{"formula": "Ge3CSi12", "sg": "Pm", "xc": "DFT (PBE)", "theoretical electronic band gap [eV]": 0.00}
{"formula": "Cd2ZnSTe2", "sg": "P3m1", "xc": "DFT (PBE)", "theoretical electronic band gap [eV]": 0.35}
{"formula": "silver(110) surface", "case": "slab thickness = 4.2 Å", "xc": "DFT-LDA", "theoretical electronic band gap [eV]": 0.00, "experimental value": "bulk Ag (Fm-3m): band gap = 0 eV (a metal, no gap)"}
{"formula": "B1 lead selenide(001) surface", "case": "slab thickness = 12.2 Å", "xc": "DFT (PBEsol)", "theoretical electronic band gap [eV]": 0.84, "experimental value": "bulk PbSe (cubic, Fm-3m): band gap = 0.27 eV (300 K)"}